Simulation summary

Formula	Space group	System	Method	Cell volume per atom [A^3/atom]	observed
Cd2SnMgO4	#25	biaxially strained by -1.6% in the (001) plane	DFT-PBE	16.3	-
HfFe2	Fd-3m	-	DFT-r2SCAN	14.5	-
MnFePt	#42	uniaxial strain ε = -3% along [001]	PET-OMat-S (machine-learned potential)	14.1	-
SbAuNAs	#160	at a pressure of 3 GPa	MACE-MPA-0 (machine-learned potential)	20.7	-
MgZn2O3	#164	-	rigid-ion Morse (force field)	9.2	-
ordered SnS1.75Se0.25	#6	uniaxial strain ε = -3% along [100]	PBE+D3(BJ)	22.6	-
Sn3GeSi8	#8	uniaxial strain ε = +1% along [010]	PET-OMAD-S (machine-learned potential)	23.5	-
ordered Cd0.5Zn0.5S0.5Se0.5	#156	-	PBE+D4	24.2	-
TiMoN2	#194	-	DFT-PBEsol	9.6	-
TiAl3C3	#194	biaxially strained by -1% in the (0001) plane	MACE-MPA-0 (machine-learned potential)	10.9	-
EuInF5	#19	-	PBE+U	15.8	-
Rb2MnSe2	#72	-	DFT-PBE	34.3	volume = 33.13 Å³/atom (diffraction)